Benchmark for YbAlO3 (Pnma)

### Band gap
| source | value | notes |
|---|---|---|
| HSE | 4.58 eV | calculated |
| r²SCAN | 0.78 eV | calculated |
| experiment | 5.0 eV | optical gap, 295 K, optical absorption edge |

### Net moment
| source | value | notes |
|---|---|---|
| HSE | 0.2 μB/atom | calculated |
| r²SCAN | 0.2 μB/atom | calculated |
| experiment | 0.76 μB | saturation moment per atom, 2 K, angle-dependent magnetisation at 5 T |